With DFT-PBE, we obtain for S substituting for As (site 2 of 2) in In6P3As2Sb in P3m1 (1 in 6) (remark: doubtful: it includes the strain energy of another functional's geometry) an energy of substitution of -0.2 eV.
With PET-OMat-S (machine-learned potential), we obtain for lead silicide (PbSi5) in #12 a heat of formation of 0.2 eV per atom.
With r²SCAN+rVV10, we obtain for Sn2GeSe6 in #162 an average volume per atom of 25 A^3/atom.
Calculations on a (110) slab of gallium phosphide (11.5 Å film) with PBE0@PBE yield an IP of 6.1 eV. Experimentally, the (110) surface of GaP (F-43m) has an ionisation energy of 6.01 eV ((110) face).
With WC, we obtain for TiVGeSi3 in C2 (remark: doubtful: it includes the strain energy of another functional's geometry) a heat of formation of -0.5 eV per atom.
Calculations on a neutral P vacancy in In3PAs2 in P3m1 (24-atom cell, from the pure elements) with DFT-PBEsol (remark: doubtful) yield a defect formation energy of 2.2 eV.
Calculations on In5Al3P2Sb6 in #6 with PET-OMat-S (machine-learned potential) yield a transverse sound velocity vt of the polycrystalline aggregate of 2.218 km s⁻¹ and a Debye characteristic temperature from elastic data of 233.6 K.
With DFT-PBE, we obtain for neutral H at an interstitial site in HfSiC2 in #186 (under +0.8% of biaxial strain in the (0001) plane (on the ordered crystal's own axes), 32-atom cell) (remark: doubtful) a net spin magnetization integrated over the cell of 0.373 μB and a maximum site-projected spin moment of 0.030 μB.
Calculations on an isolated sheet of lithium bismuth chloride (LiBiCl4) in #12 (1 layer) with r²SCAN+D3(BJ) (remark: doubtful: it includes the strain energy of another functional's geometry) yield a heat of formation of -1.4 eV per atom.
Calculations on the neutral As vacancy (site 2 of 3) in In5PAs3Sb in #8 (30-atom cell, from the pure elements) with MACE-MPA-0 (machine-learned potential) yield a defect formation energy of 1.7 eV.
Calculations on the neutral O vacancy in xenotime yttrium phosphate (36-atom cell) with DFT (r2SCAN) yield a mean outward relaxation of the nearest neighbours around the defect of -0.154 angstrom and a greatest distance moved by any host atom of 0.161 angstrom.
Calculations on a (110) slab of yttrium scandium nitride (YScN2) in #123 (7.1 Å film) with DFT-PBE yield an electron affinity χ of 3.0 eV.